First-principles data

When TiNb2Cu [P4mm] is calculated with r2SCAN+rVV10, the density of electronic states g(E) within roughly 0.2 eV on either side of the Fermi level is 0.898 states/eV per atom and the mean Fermi velocity ⟨v_F⟩ is 3.566 10⁵ m/s.

When tetragonal Fe3Rh5 [No. 123] is calculated with PET-OMat-S (machine-learned potential), the lowest ω_opt(Γ) (< 0 if imaginary) is 86.74 cm⁻¹.

We ran r²SCAN on In2O [Imma] and found that its reflectance R at λ = 589 nm is 60.06 %, its index of refraction at 589 nm is 2.143, its k at 589 nm is 3.404, its index of refraction at 193 nm is 0.945 and its k at 193 nm is 1.752.

When C7H3ClN2O2 [P-1] (at 1.5 GPa) is calculated with r2SCAN+D3(BJ), the lattice parameter along the a axis is 6.891 Å, the unit cell dimension b is 7.105 Å, the cell length c is 7.558 Å, the crystal density is 1.828 g/cm^3, the mean nearest-neighbor separation is 1.222 Å and the shortest N–neighbor distance in the first coordination shell is 1.156 Å. In experiments on C7H3ClN2O2 (P-1), a = 7.226, b = 7.761, c = 7.797 Å (single crystal, 294 K, single-crystal X-ray diffraction, on the paper's own axes).

We ran PBEsol on orthorhombic MoPSb [No. 36] (biaxial ε_∥ = -2.4%, (100) plane) and found that its density of electronic states g(E) within roughly 0.2 eV on either side of the Fermi level is 0.253 states/eV per atom, its strain energy per atom is 19.61 meV per atom and its half-trace of the in-plane stress tensor (compression negative) is -7.572 GPa.

We ran rVV10 on triclinic C6H6N4O2 [No. 2] (biaxial ε_∥ = +1.5%, (001) plane) and found that its volume per atom is 9.2 Å^3/atom. Experiment gives unstrained C6H6N4O2 (P-1) a volume of 9.31 Å³/atom (153 K, diffraction).

When monoclinic Al5As2P3 [No. 5] is calculated with r2SCAN+D3(BJ) (remark: doubtful: it includes the strain energy of another functional's geometry), the formation energy is -0.68 eV/atom.

We ran r2SCAN+rVV10 on cubic CCo3Ga [No. 221] and found that its computed energy band gap is 0.00 eV.

When tetragonal Ga2NiTa [No. 123] is calculated with PET-OMat-S (machine-learned potential), the modulus of rigidity (Hill average) is 68.22 GPa, the Young's modulus (Voigt–Reuss–Hill average) is 178.1 GPa, the elastic stiffness c11 is 215.8 GPa, the elastic stiffness c12 is 115.3 GPa, the elastic stiffness c13 is 117.7 GPa and the elastic stiffness c33 is 239.5 GPa.

When tetragonal MnZr2 [No. 139] is calculated with PBEsol+DMFT, the maximum dynamically screened moment of a d shell in the paramagnetic state is 0.829 Bohr magnetons, the maximum short-time (τ = 0) d-shell moment is 2.029 Bohr magnetons and the QP mass enhancement is 1.441.

We ran HSE06 on monoclinic AlMn5Pt6 [No. 12] (remark: not the ground state; doubtful: it includes the strain energy of another functional's geometry) and found that its formation energy is -0.64 eV/atom.

When SrPtPb6 [P4/mmm] is calculated with AM05, the density of electronic states g(E) within roughly 0.2 eV on either side of the Fermi level is 0.483 states/eV per atom.

When NbWPt2Te8 [Pmm2] is calculated with rev-vdW-DF2, the volume per atom is 25.7 Å^3/atom.

We ran CHGNet 0.3.0 (machine-learned potential) on monoclinic As2CdGe2P2Zn [No. 5] (+1.5% shear, axes [010] and [100]) and found that its strain energy per atom is 0.107 meV per atom and its shear component of the stress tensor is 0.103 GPa.

When rhombohedral Pd6Ta7 [No. 166] (cell parameters taken from Ta7Ni6) is calculated with PBEsol, the computed energy band gap is 0.00 eV.

We ran LDA on cubic GaIr3 [No. 225] and found that its magnetization M is 0.00 μB/atom.

We ran r2SCAN+SOC on orthorhombic cadmium aluminate (CdAl2O4) [No. 74] (biaxial ε_∥ = +4.5%, (001) plane) and found that its volume per atom is 11.1 Å^3/atom.

We ran r2SCAN+rVV10 on orthorhombic AlRu5W2 [No. 38] (cell parameters taken from W2Ru5Co) and found that its density of electronic states g(E) within roughly 0.2 eV on either side of the Fermi level is 0.770 states/eV per atom.

When trigonal MgPbSnTe3 [No. 156] is calculated with BEEF-vdW (remark: doubtful: the gap is so narrow that the bands may be inverted), the m_e* is 0.23 m_0.

When rhombohedral HgPb5SSe5 [No. 146] is calculated with MS1, the computed smallest direct gap is 1.335 eV.

We ran r²SCAN on monoclinic Ag2Al2STe3 [No. 7] (P1-type order, 42% pairs of dissimilar atoms) and found that its m_e* is 0.18 m_0.

When monoclinic BiLaO3 [No. 12] is calculated with MACE-MPA-0 (machine-learned potential) (remark: without LO-TO splitting), the highest phonon wavenumber at q = 0 (without LO–TO splitting) is 486 cm⁻¹.

When trigonal B6Bi3PSb2 [No. 156] (+2.4% uniaxial deformation along [1-100], cell otherwise fixed) is calculated with vdW-DF2, the strain energy per atom is 5.022 meV per atom and the axial stress under uniaxial loading (tensile positive) is 3.357 GPa.

When BaCu2P2 [P4/nmm] (+3% biaxial strain in the (001) plane, other dimensions held) is calculated with MACE-MPA-0 (machine-learned potential), the strain energy per atom is 16.14 meV per atom and the half-trace of the in-plane stress tensor (compression negative) is 4.329 GPa.

We ran optB88-vdW on monoclinic SeTeZr [No. 12] and found that its computed energy band gap is 0.00 eV.

When monoclinic Cu2HfSSe2 [No. 12] (under uniaxial strain of -2.4% in the [010] direction) is calculated with HSE06, the maximum first-shell bond length around selenium is 2.878 Å and the average transverse strain is 0.650 %.

When Ca2RuPtO6 [C2/m] is calculated with HSE03, the max. atomic spin moment m_s is 1.589 Bohr magnetons.

When trigonal Au3Ca2In2Pd [No. 156] is calculated with MACE-MPA-0 (machine-learned potential), the volume per atom is 22.5 Å^3/atom.

When monoclinic AgF4Ni [No. 14] (magnetic ordering: 90° spiral) is calculated with PBEsol+U (remark: doubtful), the energy measured from the state obtained with initially parallel spins is 11.23 meV per Ni atom.

When tetragonal Cd2S3SeSn2 [No. 123] is calculated with HSE06, the density of electronic states g(E) within roughly 0.2 eV on either side of the Fermi level is 0.108 states/eV per atom.

When orthorhombic Hf3O8Ti [No. 65] (cell parameters taken from Hf3ZrO8) is calculated with r²SCAN, the m_e* is 1.63 m_0.

We ran HSE06 on Sn2Pb2SSe3 [P3m1] (at 3 GPa) and found that its computed smallest direct gap is 0.925 eV.